First-principles data

Pb3SnSe3Te (space group R3m)
functional: GFN1-xTB (tight binding)
elastic stiffness constant C44: 108.4 GPa
Poisson's ratio (Voigt–Reuss–Hill average): 0.287
longitudinal sound speed in the polycrystalline material: 4.296 km/s
polycrystalline transverse sound velocity: 2.348 km/s
Debye temperature (elastic): 263.4 K

ilmenite-type MgGeO3 (space group R-3)
functional: PET-OMAD-S (machine-learned potential)
elastic stiffness constant C44: 81.61 GPa
Poisson's ratio (Voigt–Reuss–Hill average): 0.269
longitudinal sound speed in the polycrystalline material: 7.816 km/s
polycrystalline transverse sound velocity: 4.395 km/s
Debye temperature (elastic): 680.6 K
observed: longitudinal speed of sound 7.97 km/s (ilmenite structure, polycrystal), transverse speed of sound 4.21 km/s (ilmenite structure, polycrystal)

AuCoBa2N (space group P4/mmm)
functional: PET-OMat-S (machine-learned potential)
elastic stiffness constant C44: 17.87 GPa
Poisson's ratio (Voigt–Reuss–Hill average): 0.309
longitudinal sound speed in the polycrystalline material: 3.612 km/s
polycrystalline transverse sound velocity: 1.898 km/s
Debye temperature (elastic): 218.7 K

Al4InP4Sb (space group R3m)
functional: PET-MAD-S 1.6+D3(BJ) (machine-learned potential)
elastic stiffness constant C44: 33.64 GPa
Poisson's ratio (Voigt–Reuss–Hill average): 0.280
HV (empirical estimate): 5.533 GPa
longitudinal sound speed in the polycrystalline material: 5.933 km/s
polycrystalline transverse sound velocity: 3.280 km/s
Debye temperature (elastic): 383.5 K

stannite ZnAg2SiS4
functional: PET-OMat-S (machine-learned potential)
elastic stiffness constant C44: 29.71 GPa
Poisson's ratio (Voigt–Reuss–Hill average): 0.330
longitudinal sound speed in the polycrystalline material: 4.658 km/s
polycrystalline transverse sound velocity: 2.345 km/s
Debye temperature (elastic): 282.5 K

Ni4CuAl3 (space group P4/mmm)
functional: MACE-MPA-0 (machine-learned potential)
elastic stiffness constant C44: 115.3 GPa
Poisson's ratio (Voigt–Reuss–Hill average): 0.339

NaBHfO4 (space group I-4)
functional: MACE-MPA-0 (machine-learned potential)
elastic stiffness constant C44: 9.45 GPa
Poisson's ratio (Voigt–Reuss–Hill average): 0.328
longitudinal sound speed in the polycrystalline material: 4.091 km/s
polycrystalline transverse sound velocity: 2.071 km/s
Debye temperature (elastic): 286.5 K

Sr2Cs2SbAs (space group P4mm)
functional: PET-OMAD-S (machine-learned potential)
elastic stiffness constant C44: 3.21 GPa
Poisson's ratio (Voigt–Reuss–Hill average): 0.324
longitudinal sound speed in the polycrystalline material: 2.494 km/s
polycrystalline transverse sound velocity: 1.272 km/s
Debye temperature (elastic): 121.2 K

Cd3BAsO3 (space group P63/mmc)
functional: PBEsol
elastic stiffness constant C44: 16.81 GPa
Poisson's ratio (Voigt–Reuss–Hill average): 0.336
longitudinal sound speed in the polycrystalline material: 4.177 km/s
polycrystalline transverse sound velocity: 2.074 km/s
Debye temperature (elastic): 282.2 K

chalcopyrite CdSiAs2
functional: PET-OMAD-S (machine-learned potential)
elastic stiffness constant C44: 40.76 GPa
highest Γ-point phonon frequency of the simulation cell: 378.3 cm^-1
Poisson's ratio (Voigt–Reuss–Hill average): 0.293
longitudinal sound speed in the polycrystalline material: 4.587 km/s
polycrystalline transverse sound velocity: 2.481 km/s
Debye temperature (elastic): 286.8 K

Ga2AlN2P (space group P3m1)
functional: PET-OMAD-S (machine-learned potential)
elastic stiffness constant C44: 62.78 GPa
Poisson's ratio (Voigt–Reuss–Hill average): 0.293
HV (empirical estimate): 9.642 GPa
longitudinal sound speed in the polycrystalline material: 6.915 km/s
polycrystalline transverse sound velocity: 3.739 km/s
Debye temperature (elastic): 519.7 K

Cu3NiY4 (space group P4/mmm)
functional: PET-OMat-S (machine-learned potential)
elastic stiffness constant C44: 32.98 GPa
Poisson's ratio (Voigt–Reuss–Hill average): 0.313
longitudinal sound speed in the polycrystalline material: 4.305 km/s
polycrystalline transverse sound velocity: 2.246 km/s
Debye temperature (elastic): 273.4 K

LuHBrI (space group P63mc)
functional: PET-MAD-S 1.6+D3(BJ) (machine-learned potential)
elastic stiffness constant C44: 9.28 GPa
Poisson's ratio (Voigt–Reuss–Hill average): 0.227

ordered Cd0.75Hg0.25Te (space group P-4m2)
functional: PET-OMAD-S (machine-learned potential)
elastic stiffness constant C44: 18.36 GPa
Poisson's ratio (Voigt–Reuss–Hill average): 0.359
longitudinal sound speed in the polycrystalline material: 2.992 km/s
polycrystalline transverse sound velocity: 1.404 km/s
Debye temperature (elastic): 144.7 K

ordered AlAs0.8Sb0.2 (space group I-4)
functional: PET-MAD-S 1.6 (machine-learned potential)
elastic stiffness constant C44: 48.51 GPa
Poisson's ratio (Voigt–Reuss–Hill average): 0.252
HV (empirical estimate): 5.624 GPa
longitudinal sound speed in the polycrystalline material: 5.421 km/s
polycrystalline transverse sound velocity: 3.120 km/s
Debye temperature (elastic): 356.9 K

SnPt6Nb (space group P4/mmm)
functional: MACE-MPA-0 (machine-learned potential)
elastic stiffness constant C44: 52.58 GPa
Poisson's ratio (Voigt–Reuss–Hill average): 0.369
longitudinal sound speed in the polycrystalline material: 4.084 km/s
polycrystalline transverse sound velocity: 1.858 km/s
Debye temperature (elastic): 245.5 K

ZrHf3CN3 (space group P4/mmm)
functional: MACE-MPA-0 (machine-learned potential)
elastic stiffness constant C44: 137.1 GPa
Poisson's ratio (Voigt–Reuss–Hill average): 0.261
longitudinal sound speed in the polycrystalline material: 6.377 km/s
polycrystalline transverse sound velocity: 3.626 km/s
Debye temperature (elastic): 524.7 K

alpha-cristobalite-like CO2
functional: PET-OMAD-S (machine-learned potential)
elastic stiffness constant C44: 198.1 GPa
highest Γ-point phonon frequency of the simulation cell: 1239 cm^-1
Poisson's ratio (Voigt–Reuss–Hill average): 0.110
longitudinal sound speed in the polycrystalline material: 9.960 km/s
polycrystalline transverse sound velocity: 6.595 km/s
Debye temperature (elastic): 1096 K
observed: CO2 (Pa-3): Poisson's ratio 0.26 (80 K), longitudinal speed of sound 2.9 km/s (80 K, sound velocity measurement by Yamashita and Kato), transverse speed of sound 1.65 km/s (80 K, sound velocity measurement by Yamashita and Kato); CO2 (solid, Pa-3): Debye temperature 140 K (calorimetric, from low-temperature heat capacity)

Zn3HgS3Se (space group R3m)
functional: Stillinger-Weber (force field)
elastic stiffness constant C44: 29.85 GPa
Poisson's ratio (Voigt–Reuss–Hill average): 0.332
longitudinal sound speed in the polycrystalline material: 4.897 km/s
polycrystalline transverse sound velocity: 2.455 km/s
Debye temperature (elastic): 292.9 K

ZnCo2Ba2 (space group R-3m)
functional: PBEsol
elastic stiffness constant C44: -3.42 GPa
largest atomic spin magnetic moment: 0.950 Bohr magnetons

CdHgSTe (space group P3m1)
functional: PBEsol
elastic stiffness constant C44: 11.29 GPa
Poisson's ratio (Voigt–Reuss–Hill average): 0.369
longitudinal sound speed in the polycrystalline material: 3.161 km/s
polycrystalline transverse sound velocity: 1.441 km/s
Debye temperature (elastic): 156.5 K

CuAg2Pt3 (space group P-3m1)
functional: EAM (force field)
elastic stiffness constant C44: 41.04 GPa
Poisson's ratio (Voigt–Reuss–Hill average): 0.367
longitudinal sound speed in the polycrystalline material: 3.941 km/s
polycrystalline transverse sound velocity: 1.808 km/s
Debye temperature (elastic): 248.2 K

HfAl2PbSe6 (space group R-3)
functional: MACE-MPA-0+D3(BJ) (machine-learned potential)
elastic stiffness constant C44: 15.51 GPa
highest Γ-point phonon frequency of the simulation cell: 275.2 cm^-1
Poisson's ratio (Voigt–Reuss–Hill average): 0.276
longitudinal sound speed in the polycrystalline material: 3.513 km/s
polycrystalline transverse sound velocity: 1.953 km/s
Debye temperature (elastic): 218.0 K

ScLi2O2F (space group P-3m1)
functional: PET-OMAD-S (machine-learned potential)
elastic stiffness constant C44: 38.89 GPa
Poisson's ratio (Voigt–Reuss–Hill average): 0.251
longitudinal sound speed in the polycrystalline material: 7.346 km/s
polycrystalline transverse sound velocity: 4.236 km/s
Debye temperature (elastic): 659.9 K

Sr3ZnAl3Si2 (space group P-62m)
functional: PBEsol
elastic stiffness constant C44: 51.71 GPa
Poisson's ratio (Voigt–Reuss–Hill average): 0.234
longitudinal sound speed in the polycrystalline material: 5.177 km/s
polycrystalline transverse sound velocity: 3.051 km/s
Debye temperature (elastic): 356.8 K

Ga4HgP4Se (space group R3m)
functional: PET-MAD-S 1.6 (machine-learned potential)
elastic stiffness constant C44: 34.33 GPa
Poisson's ratio (Voigt–Reuss–Hill average): 0.263
longitudinal sound speed in the polycrystalline material: 4.896 km/s
polycrystalline transverse sound velocity: 2.777 km/s
Debye temperature (elastic): 329.7 K

GaCuPdTi (space group F-43m)
functional: HSE12s
elastic stiffness constant C44: 93.96 GPa
Poisson's ratio (Voigt–Reuss–Hill average): 0.382

Sc7ZrAs4 (space group I-42m)
functional: PET-OMat-S (machine-learned potential)
elastic stiffness constant C44: 51.69 GPa
Poisson's ratio (Voigt–Reuss–Hill average): 0.254
longitudinal sound speed in the polycrystalline material: 5.648 km/s
polycrystalline transverse sound velocity: 3.242 km/s
Debye temperature (elastic): 393.6 K

Nb4Rh4Ga2BiSb (space group I-4)
functional: MACE-MPA-0 (machine-learned potential)
elastic stiffness constant C44: 69.11 GPa
Poisson's ratio (Voigt–Reuss–Hill average): 0.327
longitudinal sound speed in the polycrystalline material: 5.223 km/s
polycrystalline transverse sound velocity: 2.648 km/s
Debye temperature (elastic): 328.9 K

MgCu2GeSe4 (space group I-4)
functional: SevenNet-l3i5 (machine-learned potential)
elastic stiffness constant C44: 25.14 GPa
Poisson's ratio (Voigt–Reuss–Hill average): 0.356
longitudinal sound speed in the polycrystalline material: 4.139 km/s
polycrystalline transverse sound velocity: 1.960 km/s
Debye temperature (elastic): 229.6 K

GaInCu2Te4 (space group I-42m)
functional: PET-OMat-S (machine-learned potential)
elastic stiffness constant C44: 28.89 GPa
Poisson's ratio (Voigt–Reuss–Hill average): 0.306
longitudinal sound speed in the polycrystalline material: 3.544 km/s
polycrystalline transverse sound velocity: 1.873 km/s
Debye temperature (elastic): 201.4 K

AlTa4Ge (space group I422)
functional: PET-OMAD-S (machine-learned potential)
elastic stiffness constant C44: 112.2 GPa
Poisson's ratio (Voigt–Reuss–Hill average): 0.286
longitudinal sound speed in the polycrystalline material: 4.729 km/s
polycrystalline transverse sound velocity: 2.587 km/s
Debye temperature (elastic): 336.7 K